First-principles data

| compound | symmetry | lab value | method | cell volume per atom [Å^3/atom] |
|---|---|---|---|---|
| 1T-Se2Zr | P-3m1, No. 164 | - | r2SCAN+rVV10 | 25.6 |
| orthorhombic perovskite F3NaNi | - | volume 11.42 Å³/atom (293 K, diffraction) | r2SCAN meta-GGA | 11.2 |
| Cu2O4Si | P42/mcm, No. 132 | - | r2SCAN+U | 11.1 |
| PdGeS3 | Pmma | - | rev-vdW-DF2 | 21.4 |
| CaMnFeNbN4 | P-421m | - | r2SCAN meta-GGA | 11.9 |
| Ge2NiO5 | P1, No. 1 | - | r2SCAN+U | 10.4 |
| YScMnNiIr | Cc | - | r2SCAN meta-GGA | 18.3 |
| LiN2P | P41212, No. 92 | LiN2P (I-42d): volume 9.31 Å³/atom (diffraction) | r2SCAN meta-GGA | 9.4 |
| GeIn2N4Zn | Pmn21, No. 31 | - | r2SCAN meta-GGA | 13.4 |
| O6Pb2TcTi | C2/m, No. 12 | - | r2SCAN meta-GGA | 12.4 |
| Ti2Si5 | P-1 | - | r2SCAN meta-GGA | 14.8 |
| CoNi6Ga | P4/mmm | - | r2SCAN meta-GGA | 10.8 |